According to PBE, Ni [Fm-3m] (spins ferromagnetic) has a volume of 10.9 Å³/atom. Measurements on Ni (Fm-3m) find a volume of 10.94 Å³/atom (diffraction).

At the PET-OMAD-S (machine-learned potential) level, TaNbP2 [P-6m2] shows a lowest optical phonon at the zone centre (negative if imaginary) of 175.0 cm⁻¹.

According to PBE+U, Ba3SrMn4F16 [Cm] has a magnetic moment of 0.00 μB/atom.

At the r2SCAN level, HfTi2TaSi4 [Pmmm] shows a volume of 15.5 Å³/atom.

At the rev-vdW-DF2 level, WMoSe4 [P-6m2] (+0.8% biaxial strain in the (0001) plane) shows a volume of 20.8 Å³/atom.

According to PBE, Eu3STe2 [P-3m1] (remark: doubtful) has a volume of 31.3 Å³/atom.

According to PBE, gamma-PtBi2 (biaxial ε∥ = -3%, (0001) plane) (remark: doubtful) has a density of states within about 0.2 eV of the Fermi level of 0.313 states/eV per atom.

At the PBEsol level, rutile TiO2 shows a hole mass (harmonic mean over directions) of 2.896 m_e. Experimentally, TiO2 (anatase, I41/amd) has a hole mass of 0.8 m_e.

At the PBEsol level, MgAl3 [Cmmm] shows a volume of 17.5 Å³/atom.

According to PBE, TmMn2C2 [Fddd] has a lattice constant a of 6.207 Å, a lattice constant b of 8.279 Å and a lattice constant c of 8.809 Å.

At the PBEsol level, GeSi2C2Sn [P3m1] (biaxial ε∥ = +2.25%, (0001) plane) shows a lattice constant a of 3.571 Å, a lattice constant c of 17.46 Å, a density of 4.677 g/cm³, a mean distance to the nearest neighbour of 2.105 Å, a shortest distance from C to its first shell of neighbours of 1.892 Å and a longest distance from C to its first shell of neighbours of 2.206 Å.

According to PET-OMat-S (machine-learned potential), Sc5In2N7 [I4/mmm] (+1.5% uniaxial deformation along [001]) has a volume of 12.1 Å³/atom.